YPd₂Ga₃ (P6/mmm, No. 191); LDA; volume: 16.5 Å³/atom
CsBi3Se5 (Pnma); r²SCAN+rVV10; volume: 32.0 Å³/atom; vs experimental value: volume = 32.86 Å³/atom (293 K, diffraction)
CsSb(CO₃)F₂ (P1, No. 1); r²SCAN; volume: 18.8 Å³/atom
Ga₂GeSi₃P₂ (R3m, No. 160); r²SCAN; volume: 20.5 Å³/atom
CsBS₂ (I4/mcm, No. 140); r²SCAN+rVV10; volume: 32.0 Å³/atom
ScNiSn (Pnma, No. 62); GGA-PBEsol; volume: 17.6 Å³/atom; vs experimental value: volume = 18.03 Å³/atom (diffraction)
ZrTiO4 (Pc); r²SCAN; volume: 10.8 Å³/atom
Rb2NaInF6 (Fm-3m); r²SCAN; volume: 16.2 Å³/atom
KN₃ (potassium azide) (C2/m, No. 12); r²SCAN; volume: 20.3 Å³/atom; vs experimental value: KN3 (I4/mcm): volume = 16.62 Å³/atom (diffraction)
half-Heusler lithium zinc nitride; r²SCAN; volume: 9.6 Å³/atom; vs experimental value: volume = 9.67 Å³/atom (diffraction)
SrMgHg₂ (P4/mmm, No. 123); r²SCAN; volume: 25.4 Å³/atom
TbSc₄S₅ (I4/m, No. 87); r²SCAN; volume: 18.4 Å³/atom